Relaxed structures from a DFT study of Mo on Si's site in ZrSiO4 (I41/amd)

They can include metastable forms and reference structures, such as a clean host or a free molecule. Learned potentials proposed many of the starting structures, and made any amorphous part.

A periodic cell (MoO168Si41Zr42, charge -1, atomic moments summing to 2.6 μB), relaxed in r2SCAN:
252
Lattice="-13.2452 0 5.988 -6.6226 -13.2452 0 3.3113 3.3113 14.9701" pbc="T T T"
O -4.523 -8.253 0.3
Si -3.308 -4.967 0.747
O -6.621 -12.875 0.831
O -6.619 -10.3 0.823
O -9.887 -12.808 1.835
O -3.313 -6.188 1.818
O -3.306 -3.745 1.818
Mo -6.64 -11.583 2.244
Si -6.619 -4.963 2.239
Zr -3.294 -1.644 2.248
O -7.84 -8.327 2.655
O -5.406 -8.323 2.655
O -5.391 -1.649 2.675
O -1.215 -1.609 2.659
O -12.04 -11.59 3.33
O -7.838 -4.963 3.313
O -5.399 -4.959 3.311
O -7.919 -11.594 3.668
Si -6.623 -8.3 3.734
Zr -9.929 -4.974 3.739
Zr -3.31 -4.964 3.732
Si -6.611 -1.654 3.745
Zr -9.941 -11.589 3.834
O -9.958 -9.49 4.192
O -9.921 -7.057 4.172
O -3.325 -7.052 4.166
O -9.915 -2.883 4.157
O -3.297 -2.877 4.17
O -3.335 -0.443 4.189
O -13.25 -9.504 4.821
O -13.243 -7.071 4.815
O -6.623 -7.052 4.784
O -6.616 -2.876 4.812
O -6.622 -0.437 4.821
O -6.626 -9.469 4.867
O 0 -0.465 4.87
Zr -13.268 -11.592 5.249
Zr -13.242 -4.989 5.246
Zr -6.625 -4.969 5.226
Si -9.922 -1.661 5.226
Si -9.94 -8.268 5.254
Si -3.316 -1.664 5.251
Zr -6.631 -11.589 5.353
O -17.753 -11.591 5.606
O -15.341 -11.591 5.693
O -11.196 -11.585 5.709
O -11.15 -4.972 5.661
O -8.714 -4.964 5.662
O -4.533 -4.96 5.654
O -2.09 -4.962 5.655
O -8.754 -11.583 5.824
O -15.335 -8.291 6.308
O -11.161 -8.265 6.325
O -8.727 -8.272 6.333
O -4.525 -8.275 6.322
O -11.143 -1.679 6.289
O -4.537 -1.665 6.321
O -2.101 -1.655 6.329
O -8.71 -1.643 6.307
Si -16.589 -11.589 6.743
Zr -13.25 -8.287 6.743
Zr -6.627 -8.274 6.736
Si -9.934 -4.961 6.736
Si -3.311 -4.961 6.722
Zr -13.239 -1.653 6.658
Zr -6.627 -1.655 6.74
Si -10.003 -11.581 6.811
O -6.632 -6.184 7.142
O -13.253 -10.37 7.176
O -6.634 -10.354 7.219
O -13.248 -6.201 7.164
O -13.243 -3.763 7.155
O -6.635 -3.745 7.152
O -6.63 0.433 7.176
O -0.009 0.422 7.22
O -16.613 -10.371 7.818
O -9.937 -6.178 7.812
O -3.308 -6.181 7.79
O -9.936 -3.739 7.806
O -3.315 -3.742 7.796
O -9.99 0.439 7.82
O -10.01 -10.356 7.874
O -3.388 0.439 7.871
Si -13.258 -11.591 8.248
Zr -16.571 -8.288 8.23
Zr -3.308 -8.275 8.225
Si -13.245 -4.973 8.229
Si -6.633 -4.967 8.218
Zr -9.946 -1.642 8.23
Zr -3.317 -1.646 8.244
Zr -9.94 -8.267 8.252
Si -0.008 1.657 8.269
O -12.027 -1.609 8.646
O -14.474 -8.283 8.661
O -12.033 -8.273 8.668
O -7.849 -8.269 8.665
O -5.402 -8.271 8.661
O -7.852 -1.652 8.658
O -5.413 -1.659 8.661
O -1.223 -1.66 8.662
O -14.47 -11.589 9.318
O -12.041 -11.587 9.328
O -14.466 -4.976 9.3
O -12.026 -4.976 9.303
O -7.849 -4.966 9.295
O -5.409 -4.969 9.279
O -1.232 1.656 9.333
O 1.226 1.657 9.315
O -18.593 -11.591 9.647
Si -13.256 -8.278 9.734
Si -6.624 -8.276 9.73
Zr -9.937 -4.96 9.726
Zr -3.311 -4.948 9.69
Si -6.633 -1.652 9.73
Si 0.001 -1.656 9.727
Si -13.244 -1.632 9.725
Zr -16.57 -11.589 9.809
Zr -9.949 -11.579 9.766
O -3.309 -7.045 10.125
O -3.314 -2.854 10.137
O -16.54 -9.489 10.172
O -9.93 -9.486 10.182
O -9.935 -7.049 10.165
O -9.947 -2.877 10.157
O -9.914 -0.444 10.175
O -3.31 -0.423 10.174
O -13.247 -9.493 10.811
O -6.629 -9.499 10.798
O -13.253 -7.056 10.802
O -6.629 -7.053 10.796
O -13.245 -2.881 10.774
O -6.636 -2.873 10.798
O -6.625 -0.437 10.807
O -0.003 -0.439 10.801
Si -16.555 -8.267 11.232
Si -9.931 -8.263 11.244
Si -3.313 -8.27 11.189
Zr -13.244 -4.962 11.215
Zr -6.625 -4.964 11.209
Si -9.931 -1.664 11.238
Si -3.31 -1.65 11.229
Zr -6.617 1.656 11.226
Zr 0.002 1.654 11.232
O -8.717 -4.964 11.646
O -4.535 -4.89 11.586
O -2.084 -4.891 11.586
O -15.305 -11.594 11.684
O -11.154 -4.968 11.651
O -4.528 1.664 11.668
O -2.09 1.662 11.668
O -17.75 -11.594 11.802
O -4.546 -8.27 12.24
O -15.332 -8.264 12.302
O -11.153 -8.267 12.309
O -8.714 -8.265 12.318
O -11.144 -1.661 12.317
O -8.709 -1.668 12.308
O -4.531 -1.651 12.298
O -2.088 -1.655 12.297
Si -3.309 -4.903 12.648
Zr -13.242 -8.275 12.726
Zr -6.625 -8.276 12.725
Si -9.933 -4.971 12.722
Zr -13.245 -1.658 12.725
Zr -6.621 -1.658 12.723
Zr 0.004 -1.659 12.72
Si -3.306 1.664 12.738
Si -9.875 1.65 12.784
O -6.619 -10.377 13.139
O -13.233 -6.185 13.139
O -6.624 -6.178 13.13
O -13.237 -3.747 13.132
O -6.631 -3.745 13.137
O -0.007 0.429 13.146
O -13.226 -10.368 13.153
O -6.605 0.433 13.152
O -3.309 -6.152 13.635
O -16.482 -10.368 13.839
O -9.929 -10.362 13.808
O -9.932 -6.189 13.796
O -9.928 -3.756 13.798
O -3.309 -3.711 13.755
O -9.86 0.423 13.845
O -3.304 0.442 13.803
Zr -3.312 -8.277 14.107
Zr -9.929 -8.275 14.236
Si -13.234 -4.964 14.207
Si -6.63 -4.965 14.209
Zr -9.927 -1.671 14.234
Zr -3.307 -1.643 14.226
Si -6.599 1.655 14.22
Si -0.002 1.651 14.215
O -14.459 -8.271 14.643
O -12.022 -8.276 14.646
O -5.431 -8.279 14.594
O -12.02 -1.664 14.649
O -7.833 -1.674 14.648
O -5.397 -1.658 14.642
O -1.215 -1.65 14.643
O -7.848 -8.277 14.678
O -14.458 -4.962 15.267
O -12.019 -4.964 15.284
O -7.842 -4.984 15.29
O -5.409 -4.946 15.271
O 1.218 1.631 15.277
O -7.811 1.653 15.295
O -5.381 1.652 15.293
O -1.216 1.669 15.293
Zr -3.31 -4.968 15.629
Si -13.241 -8.278 15.717
Si -6.6 -8.28 15.728
Zr -9.927 -4.977 15.721
Si -6.613 -1.669 15.718
Zr -9.914 1.636 15.719
Zr -3.298 1.662 15.73
O -16.557 -9.503 16.131
O -9.927 -2.898 16.145
O -3.308 -2.862 16.133
O -9.929 -0.468 16.143
O -3.305 -0.424 16.146
O -9.941 -9.498 16.154
O -9.944 -7.061 16.151
O -13.238 -9.502 16.782
O -13.24 -7.053 16.781
O -6.575 -7.063 16.807
O -13.237 -2.874 16.786
O -6.611 -2.887 16.791
O -6.609 -0.448 16.787
Si -9.94 -8.279 17.228
Zr -13.238 -4.964 17.198
Zr -6.609 -4.983 17.218
Si -9.929 -1.681 17.219
Zr -6.604 1.648 17.203
O -11.146 -4.973 17.637
O -8.706 -4.98 17.643
O -11.152 1.577 17.598
O -8.699 1.577 17.593
O -4.517 1.656 17.641
O -15.323 -8.271 18.225
O -11.165 -8.279 18.296
O -11.15 -1.677 18.287
O -8.707 -1.681 18.287
Zr -13.247 -8.279 18.709
Si -9.929 -4.979 18.712
Si -9.925 1.589 18.654
O -13.243 -6.178 19.117
O -13.231 -3.744 19.125
O -6.617 2.865 19.117
O -9.926 2.841 19.635
O -9.925 0.394 19.754
Si -13.235 -4.964 20.196
O -12.023 -1.663 20.632

A periodic cell (MoO168Si41Zr42, charge +1, atomic moments summing to 0.9 μB), relaxed in r2SCAN:
252
Lattice="-13.2452 0 5.988 -6.6226 -13.2452 0 3.3113 3.3113 14.9701" pbc="T T T"
O -4.538 -8.273 0.313
Si -3.309 -4.966 0.746
O -6.493 -12.897 1.025
O -6.761 -10.281 1.022
O -9.903 -12.797 1.841
O -3.318 -6.187 1.818
O -3.301 -3.746 1.819
Mo -6.626 -11.588 2.244
Zr -3.308 -1.656 2.247
Si -6.62 -4.933 2.25
O -5.415 -8.308 2.649
O -7.843 -8.29 2.669
O -5.395 -1.639 2.676
O -1.206 -1.625 2.652
O -12.063 -11.588 3.322
O -7.839 -4.956 3.32
O -5.4 -4.953 3.317
O -7.931 -11.452 3.468
Si -6.621 -8.284 3.741
Zr -9.932 -4.968 3.742
Zr -3.31 -4.965 3.742
Si -6.617 -1.649 3.746
Zr -10.034 -11.584 3.789
O -9.961 -9.498 4.177
O -9.93 -7.06 4.168
O -3.326 -7.064 4.161
O -9.922 -2.874 4.16
O -3.297 -2.867 4.162
O -3.311 -0.428 4.178
O -13.251 -9.512 4.816
O -6.588 -9.515 4.812
O -13.247 -7.079 4.815
O -6.618 -7.064 4.81
O -6.618 -2.871 4.814
O -6.625 -0.431 4.82
O -0.033 -0.42 4.815
Si -9.938 -8.275 5.245
Zr -13.243 -5.008 5.23
Zr -6.623 -4.962 5.236
Si -9.928 -1.658 5.236
Si -3.308 -1.654 5.245
Zr -13.28 -11.596 5.255
Zr -6.624 -11.59 5.36
O -17.806 -11.555 5.666
O -15.36 -11.585 5.672
O -11.18 -11.589 5.685
O -8.733 -11.595 5.713
O -11.155 -4.971 5.663
O -8.714 -4.967 5.662
O -4.531 -4.962 5.657
O -2.092 -4.963 5.657
O -15.345 -8.296 6.315
O -11.155 -8.275 6.32
O -8.711 -8.289 6.308
O -4.532 -8.281 6.315
O -11.15 -1.683 6.304
O -4.531 -1.656 6.312
O -2.091 -1.652 6.319
O -8.713 -1.65 6.312
Si -16.58 -11.588 6.741
Zr -13.247 -8.294 6.739
Zr -6.622 -8.263 6.74
Si -9.934 -4.969 6.735
Si -3.311 -4.962 6.729
Zr -13.236 -1.758 6.694
Zr -6.621 -1.661 6.739
Si -9.958 -11.589 6.764
O -13.248 -10.378 7.167
O -6.624 -10.371 7.188
O -13.248 -6.214 7.161
O -6.625 -6.185 7.154
O -13.243 -3.786 7.161
O -6.627 -3.749 7.156
O -6.625 0.432 7.167
O 0.003 0.439 7.188
O -16.601 -10.381 7.83
O -9.951 -10.366 7.828
O -9.932 -6.188 7.807
O -3.311 -6.183 7.798
O -9.936 -3.749 7.808
O -3.312 -3.744 7.803
O -9.956 0.435 7.811
O -3.333 0.436 7.829
Si -13.222 -11.597 8.237
Zr -16.558 -8.276 8.232
Zr -9.938 -8.275 8.239
Zr -3.31 -8.274 8.222
Si -13.245 -5.003 8.239
Si -6.625 -4.966 8.23
Zr -9.929 -1.661 8.234
Zr -3.313 -1.652 8.237
Si 0.006 1.656 8.268
O -14.471 -8.295 8.662
O -12.031 -8.287 8.661
O -7.843 -8.275 8.655
O -5.405 -8.276 8.655
O -7.842 -1.656 8.658
O -5.405 -1.656 8.657
O -1.216 -1.655 8.658
O -12.025 -1.645 8.658
O -14.438 -11.593 9.312
O -12.012 -11.591 9.314
O -14.466 -4.982 9.304
O -12.026 -4.983 9.307
O -7.844 -4.967 9.302
O -5.405 -4.967 9.297
O -1.218 1.655 9.322
O 1.234 1.658 9.316
O -18.566 -11.727 9.457
Zr -9.928 -11.585 9.743
Si -13.249 -8.287 9.733
Si -6.625 -8.277 9.729
Zr -9.932 -4.967 9.729
Zr -3.311 -4.953 9.712
Si -13.245 -1.65 9.732
Si -6.623 -1.654 9.732
Si 0.004 -1.655 9.731
Zr -16.462 -11.595 9.778
O -3.315 -7.049 10.134
O -3.311 -2.864 10.149
O -16.557 -9.504 10.163
O -9.93 -9.494 10.162
O -9.936 -7.056 10.155
O -9.938 -2.875 10.155
O -9.907 -0.438 10.163
O -3.306 -0.428 10.159
O -13.244 -9.505 10.809
O -6.624 -9.497 10.802
O -13.25 -7.064 10.802
O -6.626 -7.058 10.803
O -13.249 -2.871 10.799
O -6.624 -2.873 10.802
O -6.621 -0.433 10.804
O 0.006 -0.435 10.804
Si -16.559 -8.277 11.228
Si -9.937 -8.272 11.229
Si -3.319 -8.274 11.188
Zr -13.243 -4.973 11.224
Zr -6.624 -4.964 11.22
Si -9.93 -1.66 11.232
Si -3.309 -1.648 11.226
Zr -6.588 1.653 11.243
Zr 0.009 1.653 11.236
O -11.154 -4.966 11.65
O -8.713 -4.969 11.649
O -4.532 -4.94 11.63
O -2.088 -4.937 11.627
O 2.098 1.626 11.639
O -17.757 -11.585 11.702
O -15.31 -11.593 11.669
O -4.515 1.665 11.661
O -2.08 1.666 11.66
O -15.338 -8.275 12.297
O -11.154 -8.273 12.303
O -8.716 -8.271 12.303
O -4.535 -8.273 12.269
O -8.714 -1.663 12.307
O -11.158 -1.645 12.296
O -4.528 -1.643 12.299
O -2.088 -1.645 12.299
Zr -13.245 -8.279 12.725
Zr -6.641 -8.279 12.718
Si -9.933 -4.966 12.721
Si -3.309 -4.938 12.693
Zr -13.247 -1.671 12.731
Zr -6.621 -1.658 12.725
Zr 0.003 -1.658 12.723
Si -9.905 1.654 12.749
Si -3.295 1.672 12.731
O -6.612 -10.37 13.146
O -13.242 -6.187 13.143
O -13.242 -3.749 13.143
O -6.627 -3.749 13.14
O -13.229 -10.371 13.154
O -6.611 -6.192 13.152
O -6.604 0.435 13.153
O 0.004 0.435 13.152
O -3.305 -6.165 13.743
O -16.525 -10.369 13.811
O -9.922 -10.356 13.803
O -9.931 -6.185 13.796
O -9.934 -3.748 13.794
O -3.308 -3.72 13.777
O -9.904 0.431 13.814
O -3.298 0.453 13.801
Zr -3.32 -8.276 14.099
Zr -9.94 -8.269 14.224
Si -13.242 -4.969 14.217
Si -6.625 -4.964 14.216
Zr -9.928 -1.663 14.225
Zr -3.308 -1.618 14.211
Si -6.606 1.655 14.226
Si 0.007 1.658 14.221
O -14.466 -8.277 14.641
O -12.027 -8.276 14.648
O -5.389 -8.311 14.648
O -12.023 -1.657 14.644
O -7.835 -1.662 14.646
O -5.394 -1.656 14.646
O -1.218 -1.649 14.645
O -7.838 -8.28 14.65
O -14.463 -4.965 15.284
O -12.024 -4.967 15.29
O -7.841 -4.971 15.293
O -5.403 -4.94 15.284
O -7.825 1.652 15.296
O -5.389 1.658 15.299
O -1.207 1.672 15.3
O 1.232 1.651 15.287
Si -13.249 -8.279 15.716
Si -6.619 -8.279 15.72
Zr -9.934 -4.966 15.715
Zr -3.316 -4.865 15.671
Si -6.615 -1.657 15.718
Zr -9.915 1.643 15.72
Zr -3.303 1.672 15.724
O -16.56 -9.504 16.131
O -9.944 -9.491 16.146
O -9.947 -7.055 16.144
O -9.931 -2.884 16.14
O -3.309 -2.838 16.142
O -9.929 -0.449 16.144
O -3.306 -0.41 16.146
O -13.251 -9.497 16.791
O -13.254 -7.059 16.789
O -6.612 -7.058 16.793
O -13.242 -2.874 16.791
O -6.614 -2.876 16.793
O -6.616 -0.439 16.791
Si -9.966 -8.272 17.213
Zr -13.243 -4.964 17.207
Zr -6.627 -4.963 17.216
Si -9.93 -1.668 17.215
Zr -6.61 1.653 17.213
O -11.154 -4.976 17.638
O -8.715 -4.978 17.64
O -8.704 1.629 17.627
O -4.524 1.666 17.644
O -15.348 -8.276 18.257
O -11.177 -8.277 18.292
O -11.149 -1.672 18.288
O -8.711 -1.675 18.288
Zr -13.25 -8.274 18.705
Si -9.936 -4.984 18.709
Si -9.927 1.626 18.692
O -13.254 -6.187 19.129
O -13.241 -3.747 19.135
O -6.635 2.882 19.142
O -9.936 2.856 19.737
O -9.927 0.406 19.771
Si -13.246 -4.969 20.203
O -12.021 -1.662 20.634

A periodic cell (MoO168Si41Zr42, charge -4), relaxed in r2SCAN:
252
Lattice="-13.2452 0 5.988 -6.6226 -13.2452 0 3.3113 3.3113 14.9701" pbc="T T T"
O -4.502 -8.231 0.277
Si -3.307 -4.969 0.748
O -6.792 -12.901 0.963
O -6.467 -10.355 0.985
O -9.959 -12.843 1.791
O -3.291 -6.19 1.81
O -3.318 -3.747 1.816
Zr -3.307 -1.653 2.248
Si -6.618 -4.991 2.262
Mo -6.286 -11.564 2.517
O -7.754 -8.568 2.606
O -5.353 -8.306 2.626
O -5.41 -1.655 2.657
O -1.251 -1.646 2.694
O -12.028 -11.594 3.313
O -7.85 -4.958 3.312
O -5.384 -4.973 3.305
Si -6.421 -9.35 3.376
O -7.948 -11.831 3.496
Zr -3.328 -4.969 3.747
Si -6.62 -1.665 3.746
Zr -9.905 -11.611 3.789
Zr -9.907 -4.975 3.758
O -9.992 -2.876 4.148
O -9.907 -9.499 4.196
O -9.879 -7.065 4.166
O -3.279 -7.021 4.176
O -3.311 -2.884 4.183
O -3.385 -0.455 4.181
O -13.207 -9.494 4.805
O -13.231 -7.054 4.802
O -6.59 -2.864 4.815
O 0.073 -0.464 4.814
O -6.644 -0.422 4.796
O -6.715 -9.426 4.981
O -6.617 -6.959 4.99
Zr -13.24 -11.586 5.215
Si -9.928 -1.662 5.229
Zr -6.731 -11.537 5.305
Si -9.916 -8.27 5.254
Zr -6.619 -5.065 5.283
Zr -13.241 -4.97 5.252
Si -3.331 -1.664 5.253
O -15.297 -11.433 5.549
O -17.697 -11.704 5.658
O -11.204 -11.579 5.699
O -11.159 -4.961 5.676
O -4.506 -4.951 5.68
O -2.07 -4.96 5.69
O -8.734 -4.92 5.678
O -8.793 -11.586 5.771
O -15.309 -8.283 6.281
O -11.162 -8.251 6.301
O -4.495 -8.258 6.336
O -8.698 -1.766 6.262
O -4.536 -1.66 6.34
O -11.146 -1.575 6.298
O -2.101 -1.628 6.318
O -8.754 -8.256 6.378
Si -16.438 -11.613 6.698
Zr -13.236 -8.289 6.737
Zr -6.626 -8.162 6.655
Si -3.298 -4.956 6.748
Zr -6.657 -1.66 6.73
Zr -13.259 -1.607 6.697
Si -10.018 -11.571 6.798
Si -9.942 -4.905 6.758
O -13.291 -3.784 7.128
O -13.26 -10.363 7.166
O -6.636 -10.326 7.234
O -13.249 -6.206 7.172
O -6.599 -3.703 7.199
O -6.611 0.446 7.161
O -0.015 0.424 7.216
O -6.632 -6.141 7.29
O -9.362 0.38 7.589
O -16.544 -10.382 7.751
O -3.3 -6.171 7.828
O -9.937 -6.136 7.827
O -9.954 -3.69 7.829
O -3.297 -3.738 7.823
O -10.009 -10.348 7.861
O -3.375 0.45 7.86
Si -13.289 -11.584 8.245
Si -6.648 -11.566 8.249
Zr -16.566 -8.294 8.219
Zr -3.329 -8.278 8.229
Zr -9.921 -8.241 8.247
Si -13.26 -4.968 8.229
Zr -3.331 -1.64 8.245
Zr -9.999 -1.486 8.236
Si -6.621 -4.892 8.286
O -12.067 -1.887 8.643
O -14.454 -8.276 8.657
O -12.016 -8.263 8.666
O -7.863 -8.24 8.697
O -5.38 -8.241 8.688
O -7.855 -1.685 8.652
O -1.229 -1.655 8.661
O -5.406 -1.639 8.689
O -11.42 0.56 8.67
O -12.049 -11.59 9.312
O -14.472 -11.515 9.35
O -14.474 -4.963 9.309
O -12.043 -4.964 9.31
O -5.394 -4.907 9.348
O -1.246 1.659 9.331
O 1.196 1.652 9.326
O -7.842 -4.897 9.355
Zr -16.738 -11.579 9.705
Si -13.241 -8.267 9.729
Si -6.619 -8.256 9.725
Zr -3.301 -4.959 9.733
Zr -9.945 -4.912 9.726
Si -13.251 -1.686 9.726
Si -0.006 -1.651 9.722
Si -6.651 -1.646 9.731
Zr -9.973 -11.57 9.758
O -16.567 -9.446 10.136
O -9.937 -9.477 10.181
O -3.29 -7.052 10.167
O -9.939 -7.025 10.171
O -9.942 -2.882 10.196
O -3.304 -2.863 10.16
O -9.803 -0.45 10.198
O -3.309 -0.424 10.175
O -13.221 -9.472 10.818
O -6.623 -9.484 10.801
O -13.245 -7.047 10.803
O -6.617 -7.041 10.812
O -13.293 -2.886 10.83
O -6.629 -2.854 10.825
O -6.647 -0.429 10.81
O -0.009 -0.436 10.799
Zr -13.309 -11.574 11.207
Si -16.552 -8.252 11.22
Si -3.3 -8.279 11.235
Si -9.929 -8.248 11.235
Zr -13.247 -4.958 11.228
Zr -6.623 -4.949 11.243
Si -9.905 -1.66 11.248
Si -3.307 -1.648 11.235
Zr -0.016 1.666 11.221
O -17.805 -11.604 11.646
O -4.52 -4.94 11.641
O -2.076 -4.932 11.626
O 2.083 1.604 11.62
O -15.328 -11.562 11.715
O -11.159 -4.957 11.666
O -8.713 -4.957 11.673
O -4.553 1.657 11.657
O -2.109 1.661 11.669
O -15.323 -8.268 12.294
O -11.146 -8.253 12.311
O -8.709 -8.261 12.307
O -4.533 -8.28 12.283
O -11.134 -1.653 12.318
O -8.705 -1.682 12.348
O -2.084 -1.651 12.302
O -4.527 -1.65 12.304
Si -16.588 -11.587 12.715
Zr -13.246 -8.273 12.722
Zr -6.603 -8.266 12.727
Si -9.936 -4.962 12.732
Si -3.295 -4.954 12.702
Zr 0.007 -1.652 12.716
Zr -13.239 -1.631 12.713
Zr -6.618 -1.642 12.728
Si -3.337 1.655 12.73
O -6.625 -10.373 13.145
O -6.619 -6.171 13.144
O -0.019 0.435 13.132
O -13.232 -10.357 13.158
O -13.23 -6.18 13.156
O -13.226 -3.734 13.162
O -6.616 -3.737 13.155
O -6.622 0.434 13.156
O -3.296 -6.183 13.733
O -16.597 -10.374 13.805
O -9.954 -10.37 13.797
O -9.93 -6.184 13.801
O -9.93 -3.752 13.815
O -3.295 -3.727 13.765
O -9.959 0.438 13.802
O -3.329 0.432 13.799
Zr -9.924 -8.28 14.22
Si -13.223 -4.957 14.223
Si -6.612 -4.96 14.223
Zr -9.931 -1.656 14.231
Zr -3.307 -1.66 14.236
Si -0.017 1.647 14.213
Si -6.624 1.66 14.214
Zr -3.291 -8.326 14.258
O -14.465 -8.277 14.639
O -12.02 -8.275 14.648
O -5.426 -8.242 14.613
O -5.398 -1.657 14.646
O -1.216 -1.657 14.643
O -7.844 -8.276 14.651
O -12.023 -1.658 14.653
O -7.835 -1.671 14.667
O -14.445 -4.958 15.291
O -12.005 -4.968 15.298
O -7.82 -4.979 15.297
O -5.38 -4.949 15.27
O -5.408 1.65 15.293
O -1.243 1.644 15.273
O 1.194 1.606 15.279
O -7.848 1.657 15.277
Si -13.247 -8.281 15.71
Si -6.611 -8.291 15.721
Zr -9.892 -4.973 15.732
Zr -3.277 -4.979 15.671
Si -6.608 -1.676 15.73
Zr -3.313 1.64 15.728
Zr -9.949 1.654 15.7
O -16.547 -9.501 16.148
O -9.924 -9.506 16.129
O -9.911 -7.065 16.13
O -9.925 -2.882 16.149
O -3.322 -2.877 16.135
O -9.924 -0.448 16.137
O -3.305 -0.451 16.15
O -13.25 -9.507 16.772
O -13.246 -7.056 16.773
O -6.603 -7.085 16.806
O -13.24 -2.871 16.782
O -6.58 -2.898 16.795
O -6.613 -0.448 16.788
Si -9.918 -8.287 17.202
Zr -13.223 -4.966 17.203
Zr -6.493 -5.005 17.238
Si -9.918 -1.662 17.218
Zr -6.623 1.645 17.206
O -11.118 -4.975 17.636
O -8.667 -4.971 17.637
O -8.716 1.613 17.59
O -4.529 1.636 17.633
O -11.159 -8.28 18.232
O -15.315 -8.283 18.278
O -11.148 -1.654 18.277
O -8.696 -1.673 18.282
Zr -13.237 -8.28 18.701
Si -9.888 -4.966 18.704
Si -9.931 1.61 18.666
O -13.258 -6.167 19.099
O -13.204 -3.738 19.11
O -6.571 2.861 19.11
O -9.925 2.853 19.669
O -9.923 0.406 19.75
Si -13.215 -4.959 20.184
O -12.034 -1.66 20.617
